W2SSe2Te (space group Cm), sheet, 1 layer by LDA (remark: doubtful) => electron affinity 3.62 eV
ordered PbS0.5Se0.5 (space group R-3m, rhombohedral), neutral S vacancy, 28-site supercell by PBEsol => mean outward displacement of first-shell atoms from the defect site -0.044 Å, largest host-atom relaxation distance 0.088 Å
α-GeSe, isolated sheet, 2-layer-thick film by HSE06@PBE => computed electronic band gap 1.42 eV [experimental value: GeSe (Pnma): band gap = 1.26 eV (nanostructure, 4 layers, diffuse reflectance)]
Zn2NiPt, thin (110)-oriented layer, thickness ≈ 9 Å, indexed as {101} in the underlying tetragonal cell, Co substituted for the outermost Ni by RPBE (remark: doubtful) => magnetic moment 0.21 μ_B/atom
MgGeO3 ilmenite, (0001) slab, 9.2 Å thick layer by HSEsol => electron affinity 1.64 eV
ordered Ta0.5Nb0.5N (space group P-3m1, trigonal), (10-10) slab, 7.6 Å thick layer by PBEsol => workfunction 3.94 eV
HfSiO4 (space group I41/amd), (110) surface, 9.4 Å film by HSE06@PBE => ionization potential (IP) 9.17 eV
NaHF2 (space group R-3m), Li substituting for Na, 1 in 8 by optB86b-vdW (remark: doubtful: it includes the strain energy of another functional's geometry) => ΔE_sub -0.14 eV